compound	space group	case	experiment	functional	result
Be₂SiS₂Br₄	Ibam	-	-	HSE	calculated direct gap Eg^dir 4.95 eV
K2Mo2O7	C2/m	(110) surface	-	r²SCAN	surface formation energy 0.2 J m-2
Hf₄CN₂	C2/m	-	-	r²SCAN	calculated density 13.19 g cm⁻³; signed distance to the hull of all other phases (positive above) 102 meV/atom; cohesive energy per atom 7.47 eV atom⁻¹; Fermi-level density of states 0.25 per eV per atom
calcium pyroarsenate (Ca₂As₂O₇)	P1̄	-	-	HSE	calculated band gap 5.5 eV
Cd₃HgGe₂S₈	P4̄	(1 0 1)-oriented surface	-	r2SCAN+rVV10	ionisation energy I at the semilocal level 6.67 eV; semilocal EA 4.47 eV
orthorhombic perovskite sodium tantalate	Pnma	(1 2 0)-oriented surface	-	r²SCAN	surface formation energy 1.3 J m-2
AuCu3-type Pd₃Y	-	(1 1 1)-oriented surface, sites: 2	-	the study of adsorption in the RPA (on RPBE's orbitals and structures)	RPA site-preference energy of CO (top minus best other site) 0.35 eV
Al₃GaSb₄	P4̄3m	(3 1 0)-oriented surface	-	r2SCAN+rVV10	surface formation energy 0.8 J m-2
BeZn₂CdS₄	I4̄2m	-	-	r2SCAN+rVV10	elastic shear modulus 35 GPa; elastic modulus (E) 91 GPa
Cu₂SiS₃	Cmc2₁	-	Cu2SiS3 (Cc): band gap = 2.56 eV (powder)	HSE	calculated direct gap Eg^dir 2.63 eV
palladium oxide (PdO)	Fm3̄m	-	PdO (P42/mmc): density = 8.3 g/cm³, cohesive energy = 741 kJ/mol, or 3.84 eV per atom (heats of formation)	r²SCAN	calculated density 8.87 g cm⁻³; signed distance to the hull of all other phases (positive above) 420 meV/atom; cohesive energy per atom 3.64 eV atom⁻¹
HfY₂O₄F₂	P3̄m1	-	-	r2SCAN+rVV10	magnetic moment 0.0 μ_B/atom
Ga₅ZnZr₂	I4̄m2	-	-	r²SCAN	elastic shear modulus 75 GPa; elastic modulus (E) 183 GPa
Pd3Pt3BeSb2	P-62m	-	-	LDA	calculated density 13.99 g cm⁻³; signed distance to the hull of all other phases (positive above) 37 meV/atom; Fermi-level density of states 0.25 per eV per atom
ZnMgGeSeBrCl₃	P3m1	-	-	r²SCAN	bulk modulus B0 16 GPa
Ga₂Ti₄C₃	R3̄m	-	-	r²SCAN	bulk modulus B0 158 GPa
Sc₁₄Rb₄Se₁₄S₇	R3	-	-	r²SCAN	magnetic moment 0.0 μ_B/atom
Al₂In₂Pd₇Ni	Pm	(0 0 1)-oriented surface, non-spin-polarized	-	r2SCAN+rVV10	surface formation energy 1.7 J m-2
Zn₃Hg₃Se₄S₂	C2	-	-	DD-r2SCANH with spin-orbit coupling	bandgap difference (lowest direct − fundamental, DD-r2SCANH) 0.00 eV
ThBi₂₄Pb₃Te₂₄S₄	R3m	-	-	r²SCAN	formation enthalpy -0.3 eV atom⁻¹
Mg₆AsPN₂	I4̄2m	-	-	HSE	calculated band gap 2.3 eV
InNaSeS	R3m	-	-	r²SCAN	formation enthalpy -1.1 eV atom⁻¹
Lu2Os2O7	Fd-3m	-	-	HSE	calculated band gap 1.3 eV
Sn₁₉Mn₁₈Sc₃	Cm	-	-	r²SCAN	calculated density 6.88 g cm⁻³; signed distance to the hull of all other phases (positive above) 79 meV/atom; cohesive energy per atom 3.38 eV atom⁻¹; Fermi-level density of states 0.69 per eV per atom